Simulation summary

* BN [F-43m], (110) surface, 5.1 Å film: HSE06@PBE calculated bandgap energy 4.06 eV; vs experiment: bulk BN (cubic, F-43m): band gap 6.4 eV
* spinel cadmium gallate [Fd-3m], neutral gallium on the cadmium site, pure-element reservoirs, 28-atom supercell: PBE (remark: doubtful: it includes the strain energy of another functional's geometry) defect formation enthalpy ΔHf -0.61 eV
* AlGa3P4 [P-43m]: PBEsol ΔEf -0.44 eV atom⁻¹
* Ce2SnSiO8 [I-4m2]: PBE B0 139 GPa
* Cu4Zn2HfTiSe8 [C2]: PBEsol (remark: doubtful) directionally averaged hole effective mass (harmonic mean) 0.633 m₀
* Al5PAs4 [Cm], neutral arsenic vacancy defect (site 3 of 4), calculated in a cell of 30 atoms: LDA (remark: doubtful: the moment doesn't fit the electron count, so bands are partly filled on this k-mesh) calculated width of the largest electronic gap close to EF 0.669 eV, calculated energy of the lowest unoccupied state relative to the highest occupied state 0.000 eV
* orthorhombic nickel germanide (100) surface, slab thickness = 10.6 Å: PET-OMat-S (machine-learned potential) surface energy σ 1.63 J m-2
* β-gallium selenide [P63/mmc], nanosheet, 1-layer slab: LDA calculated lowest direct band-gap energy E_dir 2.003 eV; vs experiment: bulk GaSe (P63/mmc): smallest direct gap 1.97 eV (powder, diffuse reflectance)